We ran DFT-PBE on intermetallic LaMn2Zn3 (Cmcm, No. 63) and found that its largest spin moment on one atom is 3.210 μB. When Cr2Te3 (R-3) (+3.6% uniaxial strain along [0001]) is calculated with DFT-PBEsol, the largest spin moment on one atom is 2.809 μB, the energy relative to the unstrained cell is 3.946 meV/atom and the uniaxial stress, positive in tension is 1.490 GPa. In the lab, Cr2Te3 (P-31c) shows an ordered moment of 2.78 μB (for Cr, the largest of three Cr sites, by neutron scattering, on a single crystal). We ran DFT-PBE on scandium cobalt phosphide (Sc2Co12P7) (P-6, No. 174) and found that its largest spin moment on one atom is 0.750 μB. When NiAs2O6 (P-31m) (+1% biaxial strain in the (0001) plane) is calculated with DFT-PBE, the largest spin moment on one atom is 1.654 μB, the energy relative to the unstrained cell is 2.541 meV/atom and the mean in-plane stress, positive in tension is 4.297 GPa. In the lab, unstrained NiAs2O6 (P-31m) shows an ordered moment of 2.11 μB (for Ni). We ran DFT-r2SCAN on cesium potassium chromium fluoride (CsK2CrF6) (Fm-3m, No. 225) and found that its largest spin moment on one atom is 2.870 μB. When strontium iron iridium oxide (Sr7FeIr2O12) (R32, No. 155) is calculated with DFT-r2SCAN, the largest spin moment on one atom is 3.970 μB. We ran PBE+U on sodium manganese rhodium fluoride (Na2MnRhF7) (Imma, No. 74) and found that its largest spin moment on one atom is 4.640 μB. When CrPS4 (C2/m) (spins ferromagnetic) is calculated with DFT-r2SCAN, the largest spin moment on one atom is 2.971 μB. In experiments on CrPS4 (C2/m), the ordered moment is 2.8 μB (for Cr, 3 K, neutron powder diffraction). When cesium platinum nickel fluoride (CsPtNiF6) (Imma, No. 74) is calculated with DFT-r2SCAN, the largest spin moment on one atom is 1.760 μB. When manganese(II) chromite (MnCr2O4) (I41md, No. 109) is calculated with DFT-r2SCAN, the largest spin moment on one atom is 4.373 μB. When nickel molybdenum oxide (Ni6MoO12) (R-3, No. 148) is calculated with DFT-r2SCAN, the largest spin moment on one atom is 1.070 μB. When ScBi2FeO6 (R3) (+2% biaxial strain in the (0001) plane) is calculated with PBE0, the largest spin moment on one atom is 4.199 μB. When manganese(II) metasilicate (MnSiO3) (C2/c, No. 15) is calculated with PBE+U, the largest spin moment on one atom is 4.640 μB. When barium strontium manganese oxide (Ba5SrMn6O18) (P-6m2, No. 187) is calculated with PBE+U, the largest spin moment on one atom is 3.020 μB. When intermetallic EuPdCd4 (Cmcm, No. 63) is calculated with PBE+U, the largest spin moment on one atom is 6.750 μB. When NaBe3NiF9 (P-6c2) is calculated with PBE+U, the largest spin moment on one atom is 1.850 μB. We ran DFT-r2SCAN on CsCaMnF6 (Imma) and found that its largest spin moment on one atom is 3.720 μB. We ran PBE+U on strontium europium tin phosphide (Sr11Eu3Sn3P12) (R3, No. 146) and found that its largest spin moment on one atom is 6.730 μB. We ran PBE+U on potassium manganese hafnium fluoride (K2Mn3HfF12) (R-3m, No. 166) and found that its largest spin moment on one atom is 4.670 μB. We ran DFT-r2SCAN on rubidium manganese cobalt fluoride (Rb3MnCo2F9) (P63/mmc, No. 194) and found that its largest spin moment on one atom is 4.640 μB. When gadolinium hafnate (Gd2Hf2O7) (Fd-3m, No. 227) is calculated with PBE+U, the largest spin moment on one atom is 6.840 μB. We ran mBJ on cubic perovskite potassium trifluoronickelate (Pm-3m, No. 221) (-2.4% strain applied along the [110] axis) and found that its largest spin moment on one atom is 1.849 μB. In experiments on unstrained KNiF3 (perovskite, Pm-3m), the ordered moment is 1.9 μB (for Ni, neutron diffraction). We ran PBE+U on strontium chromium fluoride (SrCr2F8) (C2/m, No. 12) and found that its largest spin moment on one atom is 2.920 μB. When titanium vanadium oxide (TiVO3) (R3c, No. 161) is calculated with DFT-PBE, the largest spin moment on one atom is 2.063 μB.